Computed values

Compound; Space group; Method; Volume [Å³/atom]; experiment
Ti3Ni4Ge2SnSi; #44; SevenNet-l3i5 (machine-learned potential); 14.5; -
BiAs3Se3O4; #38; SevenNet-l3i5 (machine-learned potential); 17.1; -
Sr3Ga4; Immm; r²SCAN; 28.8; -
Cd5S3SeTe; #44; PET-OMat-S+D3(BJ) (machine-learned potential); 27.6; -
SnNiHf4; #124; GGA-PBEsol; 19.7; -
Hg4Cd3MgSe8; #5; GGA-PBEsol; 25.5; -
Al3RhCa2; #194; GGA-PBEsol; 19.3; -
vacancy-ordered double perovskite TiK2Cl6; -; GGA-PBEsol; 25.6; volume = 26.08 Å³/atom (diffraction)
BiOsSe; #14; PET-OMat-S (machine-learned potential); 21.9; -
Nb3Ta5Ba2O12; #69; SevenNet-l3i5 (machine-learned potential); 13.5; -
SrBa5S5O; #8; SevenNet-0 (machine-learned potential); 31.0; -
Ag2RbCs3PAs; #6; HSE; 35.8; -
CrV3; #123; r²SCAN; 12.7; -
ZnMg5Be2S8; #5; MACE-MPA-0 (machine-learned potential); 20.3; -
Rh3LiNa2S6; #148; SOGGA; 16.7; -
Al2Cu3Ag; #156; EAM (force field); 14.5; -